hybrid DFT (HSE06) gives hexagonal zinc telluride (space group P6_422) ((10-10)-plane biaxial strain: -3%) a calculated band gap Eg of 1.22 eV. Experimentally, unstrained ZnTe (F-43m) has a band gap of 2.39 eV (2 K).

r2SCAN+D3(BJ) gives C14H20CuF12N2O2 (space group P2/c) a magnetic moment per atom of 0.02 μB per atom.

hybrid DFT (HSE06) predicts that RbInBiH (space group R3m) has a volume of 32.6 A^3/atom.

hybrid DFT (HSE06) gives orthorhombic RuNi5 (space group Amm2) ((010)-plane biaxial strain: +3.6%) (remark: doubtful: the cells may be in different spin or electronic states, so their differences needn't come from the stated change) a density of states within about 0.2 eV of the Fermi energy of 0.406 states/eV per atom, a spin polarisation near the Fermi level of -38.40 % and a max. atomic spin moment ms of 1.232 μB.

DFT (r2SCAN) gives monoclinic MnFePd3Ni3 (space group C2/m) a volume of 12.9 A^3/atom.

evGW0@PBEsol predicts that rhombohedral perovskite BiAlO3 ((10-10)-plane biaxial strain: +2%) (remark: doubtful: the step to a band edge, which was taken from another method's bands, may not hold here) has a calculated band gap Eg of 4.02 eV.

HSE06+D3(BJ) predicts that monoclinic SeTe (space group C2/m) (+2% biaxial strain in (001), no Poisson relaxation) has a calculated band gap Eg of 0.00 eV. In the lab, unstrained Se0.5Te0.5 (alloy, P3121) shows an optical gap of 0.75 eV (approximate, nominal composition, optical absorption).

PET-OMat-S (machine-learned potential) predicts that tetragonal ZrMnPt2 (space group P4/mmm) (remark: without LO-TO splitting) has an ω_max(Γ) of 214 cm^-1.

hybrid DFT (HSE06) predicts that Tl2PbZn2S4 (space group C2/m) has a calculated band gap Eg of 1.89 eV.

hybrid DFT (HSE06) predicts that orthorhombic Fr4AuBr3 (space group Cmmm) has a formation energy from the elements of -1.46 eV/atom.

HSE12s gives Mg8Pt4Pd2ZnCu (space group P2/m) a calculated band gap Eg of 0.00 eV.

r2SCAN+rVV10 gives tetragonal Ag8Ni (space group I4/mmm) (+3% biaxial strain in (001), no Poisson relaxation) an energy difference ΔE with respect to the unstrained lattice of 20.50 meV/atom and an average in-plane stress (tensile positive) of 6.240 GPa.

DFT (PBEsol) predicts that monoclinic YVOSe2 (space group C2/m) (FM) has a cell parameter a of 11.44 Å, a lattice constant b of 3.655 Å, a c lattice constant of 8.252 Å, a density of 6.048 g/cc, a mean nearest-neighbor separation of 2.304 Å and a β angle of the conventional unit cell of 93.02 degrees.

PET-OMat-S (machine-learned potential) predicts that tetragonal BeCu2GeS4 (space group I-4) has a formation energy from the elements of -0.52 eV/atom.

DFT (LDA) gives rhombohedral LiNaPb2Cl6 (space group R3) a formation energy from the elements of -1.56 eV/atom.

rev-vdW-DF2 gives tetragonal MgZrAu (space group P4/nmm) a volume of 20.3 A^3/atom.

DFT (PBEsol) gives tetragonal Co2IrNi3Ga2 (space group P-4m2) an isotropic Young's modulus in the Voigt–Reuss–Hill (VRH) scheme of 229.8 GPa, an elastic tensor component C11 of 291.2 GPa, an elastic tensor component C12 of 174.1 GPa, an elastic tensor component C13 of 190.7 GPa, an elastic tensor component C33 of 282.8 GPa and an elastic tensor component C44 of 124.8 GPa.

AM05 gives hexagonal KCoO2 (space group P6_3/mmc) a bulk modulus B of 138 GPa.

DFT (PBEsol) gives tetragonal ordered Si0.5Ge0.5S2 (space group I-4) (-3% biaxial strain in (100), no Poisson relaxation) (remark: doubtful: two programs disagree under PBEsol) a hole effective mass mh* harmonically averaged over directions of 0.947 m₀.

r2SCAN+D3(BJ) predicts that monoclinic SbS2 (space group C2/m) (initially C2/m) has a formation energy from the elements of -0.33 eV/atom.

DFT (r2SCAN) gives rhombohedral Na2ZnMnCl6 (space group R3) a magnetic moment per atom of 0.50 μB per atom.

DFT (PBEsol) gives tetragonal SmFeSn (space group P4/nmm) a density of states within about 0.2 eV of the Fermi energy of 4.134 states/eV per atom, a spin polarisation near the Fermi level of 65.52 % and a max. atomic spin moment ms of 5.652 μB.

DFT (PBEsol) gives trigonal In2Al4PSb5 (space group P3m1) a volume of 29.4 A^3/atom.

PET-OMat-S (machine-learned potential) gives trigonal BaMoBiO6 (space group P312) (remark: without LO-TO splitting) an ω_max(Γ) of 661 cm^-1.